Formula & Space group & Case & Method & Remark & Calculated band-gap energy [eV] & measured \\
\hline
hexagonal NbNaO$_{2}$ & P6$_{3}$/mmc & - & HSE06 & - & 2.30 & - \\
cubic SnBaO$_{3}$ & Pm$\bar{3}$m & - & HSE06 & - & 2.57 & band gap 3.1 eV (perovskite) \\
monoclinic CoAs$_{2}$ & - & - & r²SCANh & doubtful: the step to a band edge, which was taken from another method's bands, may not hold here & 0.62 & band gap 0.35 eV (thermal gap, approximate) \\
rock-salt NaF & Fm-3m & - & HSE06@PBE & - & 8.53 & band gap 11.5 eV (approximate) \\
tetragonal TiZrPb$_{2}$O$_{6}$ & P4mm & - & HSE06 & - & 3.51 & - \\
monoclinic ordered Sn$_{0.75}$Ge$_{0.25}$O$_{2}$ & C2/m & -2.4% uniaxial strain parallel to [010] & GLLB-SC & - & 3.14 & - \\
WS2 & - & sheet & HSEsol & - & 2.38 & - \\
WSTe & Pm & - & PBE0@PBE & - & 1.65 & - \\
YSnSbTe$_{4}$ & - & two-dimensional structure, same cell size and shape as SnBiSbTe$_{4}$ & PBEsol & - & 0.59 & - \\
cubic GeC$_{7}$ & P$\bar{4}$3m & (001) plane strained biaxially by -1% & PBE & - & 2.21 & - \\
orthorhombic ordered InAs$_{0.5}$Sb$_{0.5}$ & C222 & -1.5% uniaxial strain parallel to [100] & PBEsol & - & 0.00 & InAs0.5Sb0.5 (alloy, zinc blende, F-43m): band gap 0.11 eV (film, 5 K, magneto-infrared transmission) \\
trigonal GeSi$_{5}$ & P3m1 & -1% uniaxial strain parallel to [0001] & LDA & - & 0.40 & - \\
WSSe & - & two-dimensional structure, isotropic in-plane strain of -1.6% & PBE+SOC & - & 1.42 & - \\
trigonal GeBi$_{4}$Te$_{7}$ & P$\bar{3}$m1 & (0001) plane strained biaxially by +2% & HSE06@PBE & doubtful: the step to a band edge, which was taken from another method's bands, may not hold here & 0.53 & unstrained GeBi4Te7 (P-3m1): band gap 0.21 eV (powder, temperature dependence of resistivity in the intrinsic region) \\
scheelite-type SrMoO4 & I41/a & +2% uniaxial strain along [001] & HSE06@PBE & - & 5.54 & - \\
stannite SnZnCu$_{2}$Se$_{4}$ & - & +0.8% uniaxial strain parallel to [100] & PBE & - & 0.00 & unstrained SnZnCu2Se4 (kesterite, I-4): band gap 1.05 eV (300 K, direct) \\
trigonal HgPbSeTe & P3m1 & same cell size and shape as PbCdSeTe & GLLB-SC & - & 0.45 & - \\
tetragonal FeBiO$_{3}$ & P4mm & - & AM05 & - & 0.51 & - \\
monoclinic Sn$_{2}$CdGeO$_{4}$ & Cm & - & rev-vdW-DF2 & - & 0.90 & - \\
monoclinic W$_{3}$Ge$_{2}$Si$_{4}$ & C2/m & +3% shear, axes [001] and [010] & PBE & - & 0.00 & - \\
GaSnSbTe$_{4}$ & - & two-dimensional structure & PBEsol+SOC & - & 0.00 & - \\
trigonal V$_{2}$Mo$_{2}$S$_{7}$Te & P3m1 & - & PBE+D3(BJ) & - & 0.00 & - \\
ε-FeSi & P213 & -0.8% uniaxial strain along [111] & PBEsol & doubtful: the gap is so narrow that the bands may be crossed or inverted & 0.13 & unstrained FeSi (B20 cubic chiral, P213): band gap 0.06 eV (single crystal, electrical resistivity) \\
Mg3ZnS4 & Cm & - & HSE06@PBE & - & 3.85 & - \\
cubic ordered Hf$_{0.25}$Zr$_{0.75}$N & Pm$\bar{3}$m & same cell size and shape as HfTi$_{3}$N$_{4}$ & PBEsol & - & 0.00 & - \\
orthorhombic MgSiN2 & Pna21 & - & LDA & - & 4.14 & band gap 5.6 eV (X-ray emission and absorption) \\
orthorhombic AlB$_{7}$N$_{8}$ & Fmm2 & 2 GPa & HSE06 & - & 4.92 & - \\
orthorhombic PtCoRuSi$_{6}$ & Imm2 & biaxially strained by +1% in the (100) plane, cell otherwise fixed & WC & - & 0.00 & - \\
La2NCl3 & Ibam & +0.5% biaxial strain in the (001) plane & HSE06@PBE & - & 4.75 & - \\
Nb2Se5 & I4/mmm & - & r²SCAN+rVV10 & - & 0.00 & - \\
Mo4S5Se3 & P3m1 & - & HSE06@PBE & - & 1.05 & - \\
Pb2TeS & R-3m & +3% biaxial strain in the (0001) plane, other dimensions held & LDA & - & 0.62 & - \\